Computed values

In2YKI5Cl (#1) / PET-OMAD-S (machine-learned potential) / shear modulus (VRH average): 2.88 GPa / VRH Young's modulus: 7.96 GPa / Γ-point frequency of the computational cell's topmost phonon branch: 239.9 cm^-1 / mixing energy relative to KYIn2Cl6 and KYIn2I6 in the R3 structure: 0.402 meV/atom / Poisson's ratio (Voigt–Reuss–Hill average): 0.385 / polycrystalline P-wave velocity: 1.945 km/s
Li3PSe4 (I-42m) / SevenNet-0 (machine-learned potential) / shear modulus (VRH average): 6.57 GPa / VRH Young's modulus: 17.99 GPa / elastic constant C11: 36.03 GPa / elastic constant C12: 20.52 GPa / elastic constant C13: 19.94 GPa / elastic constant C33: 22.28 GPa
Sc2MnOs2Sn (P-3m1) / MACE-MPA-0 (machine-learned potential) / shear modulus (VRH average): 79.51 GPa / VRH Young's modulus: 202.1 GPa / elastic constant C11: 263.5 GPa / elastic constant C12: 87.70 GPa / elastic constant C13: 85.83 GPa / elastic constant C33: 278.5 GPa
ordered Mg0.25Zn0.75Se (#215) / PET-MAD-S 1.6 (machine-learned potential) / shear modulus (VRH average): 26.20 GPa / VRH Young's modulus: 68.19 GPa / elastic constant C11: 79.37 GPa / elastic constant C12: 46.08 GPa / elastic constant C44: 35.52 GPa / Poisson's ratio (Voigt–Reuss–Hill average): 0.301
cobalt ruthenium palladium silicide Co3RuPd4Si4 (#121) / PET-OMat-S (machine-learned potential) / shear modulus (VRH average): 49.63 GPa / VRH Young's modulus: 136.1 GPa / Γ-point frequency of the computational cell's topmost phonon branch: 416.5 cm^-1 / Poisson's ratio (Voigt–Reuss–Hill average): 0.371 / polycrystalline P-wave velocity: 5.361 km/s / shear sound speed (polycrystalline): 2.424 km/s
ordered In0.25Ga0.75P0.25Sb0.75 (#156) / GAM / shear modulus (VRH average): 25.11 GPa / VRH Young's modulus: 62.02 GPa / elastic constant C11: 71.55 GPa / elastic constant C12: 25.88 GPa / elastic constant C13: 15.35 GPa / elastic constant C33: 96.07 GPa
MoRh6Ga (P4/mmm) / PET-OMAD-S (machine-learned potential) / shear modulus (VRH average): 133.5 GPa / VRH Young's modulus: 340.1 GPa / elastic constant C11: 450.0 GPa / elastic constant C12: 112.3 GPa / elastic constant C13: 187.2 GPa / elastic constant C33: 385.9 GPa
CdCuAgSiSe4 (#82) / SevenNet-0 (machine-learned potential) / shear modulus (VRH average): 13.71 GPa / VRH Young's modulus: 37.86 GPa / elastic constant C11: 68.54 GPa / elastic constant C12: 49.58 GPa / elastic constant C13: 46.18 GPa / elastic constant C33: 58.54 GPa
Sc4NiCu3 intermetallic (#123) / PET-OMat-S (machine-learned potential) / shear modulus (VRH average): 35.74 GPa / VRH Young's modulus: 94.85 GPa / elastic constant C11: 123.9 GPa / elastic constant C12: 74.64 GPa / elastic constant C13: 76.13 GPa / elastic constant C33: 119.9 GPa
RuCu2Al intermetallic (#216) / SevenNet-0 (machine-learned potential) / shear modulus (VRH average): 32.79 GPa / VRH Young's modulus: 92.33 GPa / elastic constant C11: 185.4 GPa / elastic constant C12: 157.7 GPa / elastic constant C44: 57.69 GPa / Poisson's ratio (Voigt–Reuss–Hill average): 0.408
Mg2Cd3Te5 (I-4m2) / r2SCAN / shear modulus (VRH average): 13.90 GPa / VRH Young's modulus: 37.32 GPa / elastic constant C11: 62.44 GPa / elastic constant C12: 22.99 GPa / elastic constant C13: 33.76 GPa
La3AlS (Pm-3m) / PET-OMat-S (machine-learned potential) / shear modulus (VRH average): 25.50 GPa / VRH Young's modulus: 65.42 GPa / elastic constant C11: 127.1 GPa / elastic constant C12: 11.74 GPa / elastic constant C44: 13.69 GPa / Poisson's ratio (Voigt–Reuss–Hill average): 0.283
ordered PbS0.2Se0.4Te0.4 (#160) / PBEsol / shear modulus (VRH average): 29.00 GPa / VRH Young's modulus: 73.11 GPa / elastic constant C11: 88.09 GPa / elastic constant C12: 25.77 GPa / elastic constant C13: 39.62 GPa
SrAg2Al3 (P6/mmm) / PET-MAD-S 1.6 (machine-learned potential) / shear modulus (VRH average): 36.35 GPa / VRH Young's modulus: 91.92 GPa / elastic constant C11: 103.5 GPa / elastic constant C12: 38.39 GPa / elastic constant C13: 42.80 GPa / elastic constant C33: 135.9 GPa
In6BAs7 (#160) / PET-MAD-S 1.6 (machine-learned potential) / shear modulus (VRH average): 23.89 GPa / VRH Young's modulus: 63.09 GPa / elastic constant C11: 85.73 GPa / elastic constant C12: 46.97 GPa / elastic constant C13: 34.50 GPa / elastic constant C33: 125.8 GPa
barium palladium selenide Ba2PdSe (#166) / MACE-MPA-0 (machine-learned potential) / shear modulus (VRH average): 16.52 GPa / VRH Young's modulus: 42.32 GPa / elastic constant C11: 53.28 GPa / elastic constant C12: 19.41 GPa / elastic constant C13: 21.60 GPa / elastic constant C33: 57.98 GPa
RbKAuBi intermetallic (#11) / PET-OMAD-S (machine-learned potential) / shear modulus (VRH average): 6.89 GPa / VRH Young's modulus: 17.92 GPa / Poisson's ratio (Voigt–Reuss–Hill average): 0.301 / polycrystalline P-wave velocity: 1.991 km/s / shear sound speed (polycrystalline): 1.062 km/s / Debye temperature from elastic wave velocities: 106.9 K
ordered Ba0.2Ca0.8O (#12) / rigid-ion Morse (force field) / shear modulus (VRH average): 52.38 GPa / VRH Young's modulus: 133.1 GPa / Poisson's ratio (Voigt–Reuss–Hill average): 0.271 / polycrystalline P-wave velocity: 6.283 km/s / shear sound speed (polycrystalline): 3.524 km/s / Debye temperature from elastic wave velocities: 474.9 K
ordered Sr0.5Ca0.5AuAs (#44) / PBEsol / shear modulus (VRH average): 33.10 GPa / VRH Young's modulus: 85.09 GPa / Γ-point frequency of the computational cell's topmost phonon branch: 210.9 cm^-1 / Poisson's ratio (Voigt–Reuss–Hill average): 0.285 / polycrystalline P-wave velocity: 3.689 km/s / shear sound speed (polycrystalline): 2.022 km/s
Cs2AgSb (Cmcm) / PET-OMat-S+D3(BJ) (machine-learned potential) / shear modulus (VRH average): 7.78 GPa / VRH Young's modulus: 19.93 GPa / Γ-point frequency of the computational cell's topmost phonon branch: 184.7 cm^-1 / Poisson's ratio (Voigt–Reuss–Hill average): 0.280 / polycrystalline P-wave velocity: 2.255 km/s / shear sound speed (polycrystalline): 1.246 km/s
ordered KSe0.5S0.5 (#186) / PET-OMAD-S (machine-learned potential) / shear modulus (VRH average): 9.42 GPa / VRH Young's modulus: 23.82 GPa / Γ-point frequency of the computational cell's topmost phonon branch: 349.9 cm^-1 / mixing energy relative to KS and KSe in the P63/mmc structure: 10.35 meV/atom / Poisson's ratio (Voigt–Reuss–Hill average): 0.264 / polycrystalline P-wave velocity: 3.402 km/s
AgInTe2 (silver indium ditelluride) (#160) / PET-OMAD-S (machine-learned potential) / shear modulus (VRH average): 10.32 GPa / VRH Young's modulus: 28.49 GPa / relative energy vs. the I-42d polymorph: 47.77 meV/atom / Poisson's ratio (Voigt–Reuss–Hill average): 0.381 / polycrystalline P-wave velocity: 2.998 km/s / shear sound speed (polycrystalline): 1.316 km/s; vs lab value: AgInTe2 (I-42d): transverse speed of sound 1.504 km/s (polycrystal, 295 K, ultrasonic pulse-echo); AgInTe2 (diamond-like, I-42d): longitudinal speed of sound 3.159 km/s (ceramic, ultrasonic resonance interference)
ordered Ge0.5Sn0.5Pb2C2 (#82) / PBEsol / shear modulus (VRH average): 50.74 GPa / VRH Young's modulus: 126.8 GPa / elastic constant C11: 140.9 GPa / elastic constant C12: 50.39 GPa / elastic constant C13: 61.31 GPa / elastic constant C33: 131.5 GPa
ZrS2 (zirconium disulphide) (#227) / r2SCAN / shear modulus (VRH average): 30.03 GPa / VRH Young's modulus: 73.52 GPa / elastic constant C11: 72.52 GPa / elastic constant C12: 30.33 GPa / elastic constant C44: 38.05 GPa / Γ-point frequency of the computational cell's topmost phonon branch: 330.7 cm^-1
ordered PbZnS0.5TeSe0.5 (#6) / PET-OMAD-S (machine-learned potential) / shear modulus (VRH average): 13.06 GPa / VRH Young's modulus: 34.81 GPa / Poisson's ratio (Voigt–Reuss–Hill average): 0.333 / polycrystalline P-wave velocity: 2.765 km/s / shear sound speed (polycrystalline): 1.385 km/s / Debye temperature from elastic wave velocities: 152.7 K
NbV2Zn3 intermetallic (#12) / PET-OMAD-S (machine-learned potential) / shear modulus (VRH average): 48.56 GPa / VRH Young's modulus: 131.7 GPa / Poisson's ratio (Voigt–Reuss–Hill average): 0.356 / polycrystalline P-wave velocity: 5.279 km/s / shear sound speed (polycrystalline): 2.495 km/s / Debye temperature from elastic wave velocities: 347.9 K
ordered Ge0.5Sn0.5 (#51) / PET-OMAD-S (machine-learned potential) / shear modulus (VRH average): 22.94 GPa / VRH Young's modulus: 59.47 GPa / Poisson's ratio (Voigt–Reuss–Hill average): 0.296 / hardness (Vickers, empirical estimate): 3.463 GPa / polycrystalline P-wave velocity: 3.775 km/s / shear sound speed (polycrystalline): 2.030 km/s
Hf2RhAu3 intermetallic (#99) / SevenNet-0 (machine-learned potential) / shear modulus (VRH average): 24.83 GPa / VRH Young's modulus: 70.99 GPa / elastic constant C11: 176.7 GPa / elastic constant C12: 163.2 GPa / elastic constant C13: 148.4 GPa / elastic constant C33: 242.9 GPa
TaNb2V3Mn6 intermetallic (#65) / MACE-MPA-0 (machine-learned potential) / shear modulus (VRH average): 79.47 GPa / VRH Young's modulus: 214.6 GPa / Γ-point frequency of the computational cell's topmost phonon branch: 289.3 cm^-1 / mixing energy relative to NbVMn2 and TaVMn2 in the P4/mmm structure: -1.157 meV/atom / Poisson's ratio (Voigt–Reuss–Hill average): 0.350 / polycrystalline P-wave velocity: 6.221 km/s
ZrTiPt intermetallic (#74) / PET-OMAD-S (machine-learned potential) / shear modulus (VRH average): 59.54 GPa / VRH Young's modulus: 157.2 GPa / Poisson's ratio (Voigt–Reuss–Hill average): 0.320 / polycrystalline P-wave velocity: 4.601 km/s / shear sound speed (polycrystalline): 2.368 km/s / Debye temperature from elastic wave velocities: 304.6 K
ordered Ga0.5Al0.5BN2 (#160) / PET-OMAD-S (machine-learned potential) / shear modulus (VRH average): 137.2 GPa / VRH Young's modulus: 347.7 GPa / elastic constant C11: 421.8 GPa / elastic constant C12: 166.2 GPa / elastic constant C13: 107.7 GPa / elastic constant C33: 659.7 GPa
GaIn3N3As (P3m1) / PET-OMAD-S (machine-learned potential) / shear modulus (VRH average): 24.35 GPa / VRH Young's modulus: 67.54 GPa / elastic constant C11: 126.3 GPa / elastic constant C12: 77.54 GPa / elastic constant C13: 80.57 GPa / elastic constant C33: 178.5 GPa